compound	space group	system	functional	cell volume per atom [A^3/atom]	experiment
monoclinic HgSc2Se2Te2	No. 5	under biaxial strain of +1.5% in the (001) plane	DFT-LDA	30.9	-
tetragonal indium gallium arsenide InGaAs2	No. 129	-	HISS	22.0	-
orthorhombic Ta6Cr2MoCo3 intermetallic	No. 71	-	HSE06 hybrid DFT	15.0	-
orthorhombic Cu2SiS3	No. 36	-	HSE06 hybrid DFT	17.9	-
trigonal CGe4Si	No. 156	-	r2SCAN meta-GGA	18.7	-
cubic ZnLi3 intermetallic	No. 221	-	MS2	16.2	-
GaAl2N3	P-3m1	-	DFT (PBEsol)	8.7	-
tetragonal lithium niobium oxide Li3NbO4	No. 139	-	PET-OMat-S+D3(BJ) (machine-learned potential)	8.9	Li3NbO4 (C2/m): volume = 9.48 Å³/atom (300 K, diffraction)
tetragonal Ir3PtAl4 intermetallic	No. 123	-	r2SCAN meta-GGA	13.7	-
orthorhombic Ba2Pt2SnSbGe4	No. 38	-	HSE06 hybrid DFT	23.4	-
cubic ScPtCuIn intermetallic	No. 216	-	DFT (PBEsol)	16.6	-
hexagonal Hf2GeN	No. 194	under biaxial strain of -1.2% in the (0001) plane	r2SCAN-L	15.0	-
orthorhombic Lu2SSe2	No. 71	-	PET-OMAD-S (machine-learned potential)	25.5	-
monoclinic TiV2C2N	No. 5	-	HSE03	9.0	-
rhombohedral Sb3Se2	No. 166	under biaxial strain of -3.6% in the (0001) plane	SevenNet-l3i5 (machine-learned potential)	27.9	-
monoclinic BaAuAgSnGe	No. 5	-	PET-OMat-S (machine-learned potential)	25.5	-